First-principles data

2H-SiC (space group P63mc), +0.5% biaxial strain in the (0001) plane by DFT-PBE => V/N 10.6 Å³/atom; vs observed: unstrained SiC (P63mc): volume = 10.34 Å³/atom (diffraction)
9R Li (space group R-3m), -1% uniaxial strain along [0001] by PET-MAD-S 1.6 (machine-learned potential) => V/N 20.9 Å³/atom; vs observed: unstrained Li (R-3m): volume = 21.06 Å³/atom (20 K, diffraction)
trigonal HfSSe (space group P3m1, No. 156) by optB88-vdW => V/N 24.0 Å³/atom
rhombohedral ordered MgS0.6Se0.4 (space group R3m, No. 160) by DFT-PBE => V/N 24.5 Å³/atom
trigonal Cd5HgS3Te3 (space group P3m1, No. 156), +1% equibiaxial strain in (11-20) by DFT-r2SCAN => V/N 30.5 Å³/atom
monoclinic In5BN6 (space group Cm, No. 8) by GFN1-xTB (tight binding) => V/N 15.3 Å³/atom
CdGeAs2 (space group Amm2) by SevenNet-l3i5 (machine-learned potential) => V/N 27.0 Å³/atom
orthorhombic Ta3N5 (space group Imm2, No. 44), -3% equibiaxial strain in (001) by DFT-r2SCAN => V/N 11.0 Å³/atom; vs observed: unstrained Ta3N5 (Cmcm): volume = 12.73 Å³/atom (diffraction)